Calculated properties

* C18H18Cl2N2O2 (space group P-1): r2SCAN+rVV10 calculated band gap 3.04 eV
* Po (space group P3221): HSE06 (remark: doubtful) calculated band gap 0.65 eV [experiment: Po (Pm-3m): band gap = 0 eV (metallic, no gap)]
* AgCdPd$_2$ (space group Fm-3m): HSE06 calculated band gap 0.00 eV
* urea (CH$_4$N$_2$O) (space group P-42$_1$m), 6 GPa: QSGW calculated band gap 8.91 eV [experiment: CH4N2O (P-421m) at ambient pressure: optical gap = 6.18 eV (optical data)]
* C$_{16}$H$_6$Cl$_2$N$_4$ (space group P2$_1$/c), 1 GPa: RS-DDH (remark: doubtful: the cell may not be fully relaxed) calculated band gap 2.62 eV
* AuFeGa$_2$Rh$_4$ (space group P4/mmm), under biaxial strain of -3% in the (001) plane: r2SCAN calculated band gap 0.00 eV
* InMg$_2$Pt$_2$Zn (space group P-4m2): HSE06 calculated band gap 0.00 eV
* Cd$_2$HgMgSTe$_3$ (space group Pm), constrained to the MgZn$_2$HgSTe$_3$ lattice: HSE06 calculated band gap 0.97 eV
* FePdPt$_4$Sb (space group P4/mmm): r2SCAN calculated band gap 0.00 eV
* In2AlGaSe6 (space group R3m), +1.5% axial strain in the [11-20] direction: HSE06+D3(BJ) calculated band gap 1.36 eV
* CSe2 (space group P42/mnm), at 2 GPa: HSE06+D3 calculated band gap 2.45 eV
* InScB2N4 (space group P3m1), on the lattice of InAlB2N4: LDA calculated band gap 1.45 eV